Computed values

r2SCAN+rVV10 run on Mg3CdZn4O8 [P3m1, no. 156], neutral v_{Mg} (site 1 of 3), 48-atom cell (remark: doubtful: the moment doesn't fit the electron count, so bands are partly filled on this k-mesh) finished: computed largest Eg near the Fermi energy = 1.524 eV, computed electronic gap between occupied and empty levels = 0.000 eV
BEEF-vdW run on Mg3Pt4Zn [C2/m], Ca substituting for Mg (next to 8 Pt and 4 Zn), 1 in 12 finished: mean density of states in a window of roughly ±0.4 eV centred on EF = 0.247 states/eV per atom
vdW-DF2 run on Y3Rh2In [P4/mmm, no. 123], (110) surface plane, 4.8 Å film (remark: doubtful: it includes the strain energy of another functional's geometry) finished: γ_surf = 0.8 J/m^2
DFT-PBEsol run on Sc2Zr3Zn2 [R3m, no. 160], (11-20) surface plane, 9.5 Å film finished: γ_surf = 1.6 J/m^2
DFT-HSE06 run on Sc2Pt2Ga3Al [Cm, no. 8], (010) surface plane, 6.3 Å film finished: mean density of states in a window of roughly ±0.2 eV centred on EF = 0.502 states/eV per atom
DFT-HSE06 run on Ca5Pd4Ag [P4/mmm], (101) surface, 13.7 Å film finished: work function = 3.3 eV
DFT-r2SCAN run on Y3ScC2Se2 [P3m1, no. 156], (11-20) surface plane, 9.1 Å film finished: ionization potential = 3.9 eV
DFT-HSE06 run on ordered Cd0.5Zn0.5S [Pmn21, no. 31] finished: ΔEf = -0.9 eV/atom
HISS run on AmI2 [P21/c], (001) surface, 7.6 Å film finished: magnetic moment per atom = 2.3 μB/atom
DFT (LDA) run on BaSn5Te6 [C2/m], (010) surface, 20.4 Å film finished: ionization potential = 5.0 eV
DFT-r2SCAN run on Sr3Zn3Al [P-1, no. 2], neutral v_{Zn} (next to 2 Zn), 28-atom cell finished: maximum host-atom displacement = 0.238 angstrom
DFT-HSE06 run on NdRhSi3 [I4mm] finished: mean density of states in a window of roughly ±0.4 eV centred on EF = 0.253 states/eV per atom, spin polarisation of the electronic states near the Fermi level = 0.60 %, largest single-site spin moment (m_max) = 3.029 Bohr magnetons
DFT-PBEsol run on HfW2TiO8 [Imm2, no. 44], neutral v_{W} (site 1 of 2), 36-atom cell finished: mean density of states in a window of roughly ±0.4 eV centred on EF = 0.352 states/eV per atom
DFT-PBEsol run on A15 Nb3Ir, Sr_{Nb}, 1 in 24 finished: substitution energy E_sub = 4.0 eV
DFT-r2SCAN run on SnSi5C4Ge2 [Pm, no. 6], neutral v_{Si} (site 2 of 5), 24-atom cell finished: maximum host-atom displacement = 0.369 angstrom
DFT-r2SCAN run on MgVO3 [Cmcm, no. 63] finished: ΔEf = -2.9 eV/atom
HSEsol run on ZnAs2 [P43212, no. 96] finished: computed band-gap energy = 1.7 eV; vs experiment: ZnAs2 (P21/c): band gap = 0.92 eV
DFT-r2SCAN run on MgLa2IrRh2Ga4 [I212121, no. 24] finished: ΔEf = -0.7 eV/atom
DFT-PBEsol run on Y2CuGa [Fm-3m, no. 225], (110) surface plane, 12.3 Å film finished: γ_surf = 1.2 J/m^2
DFT (LDA) run on YRhGa [Pnma], (010) surface, 8.5 Å film finished: work function = 3.6 eV
DFT-PBEsol run on CdSn4Te5 [I4/m] finished: mean density of states in a window of roughly ±0.2 eV centred on EF = 0.129 states/eV per atom, Voigt–Reuss–Hill shear modulus = 24.41 GPa, VRH-averaged elastic modulus E = 62.69 GPa, elastic constant C11 = 105.6 GPa, elastic constant C12 = 33.06 GPa, elastic constant C13 = 8.91 GPa
DFT-HSE06 run on ScRh6As4 [P-6m2, no. 187], neutral v_{As} (9-fold site), 33-atom cell, from the pure elements (remark: doubtful: it includes the strain energy of another functional's geometry) finished: defect formation enthalpy ΔHf = 3.3 eV
SOGGA run on AgAl7 [R-3m, no. 166], (11-20) surface plane, 5.7 Å film (remark: doubtful) finished: mean density of states in a window of roughly ±0.2 eV centred on EF = 0.462 states/eV per atom
r2SCAN+D4 run on MgAg2SiTe2S2 [C2] finished: computed band-gap energy = 1.5 eV
DFT-HSE06 run on Hg5SSeTe3 [Cm, no. 8] finished: computed electronic gap between occupied and empty levels = 0.051 eV
DFT-HSE06 run on wolframite-type InVO4 [P2/c, no. 13], (001) surface plane, 7.4 Å film finished: γ_surf = 1.0 J/m^2
r2SCAN+D4 run on Ca3InGa [Cmcm] finished: mean atomic volume = 29 Å3/atom
PBE0 run on WMo2VTe8 [P-6m2, no. 187], neutral Mo_{i}, 36-atom cell (remark: doubtful: the k-mesh, or the interpolation on it, may be too coarse) finished: total spin magnetic moment of the cell = 0.500 Bohr magnetons, largest single-site spin moment (m_max) = 0.091 Bohr magnetons
PBEsol+DMFT run on HfNbAu [P4/nmm] finished: largest lasting magnetic moment of any d shell in the paramagnetic regime = 0.114 Bohr magnetons, highest instantaneous on-site magnetic moment of the d electrons = 1.740 Bohr magnetons, QP mass enhancement = 1.060
DFT-r2SCAN run on TaRuCo [P63/mmc], neutral Ta vacancy, 36-atom cell finished: mean outward relaxation of the nearest neighbours around the defect = -0.253 angstrom, maximum host-atom displacement = 1.380 angstrom
r2SCAN+rVV10 run on V7Co6 [R-3m], (10-11) surface, 11.9 Å film finished: work function = 4.5 eV
DD-r2SCANH run on wadsleyite (Mg2SiO4) [Imma] finished: computed largest Eg near the Fermi energy = 8.812 eV, computed electronic gap between occupied and empty levels = 8.812 eV; vs experiment: Mg2SiO4 (Pnma): optical gap = 8.4 eV (optical absorption and reflectivity)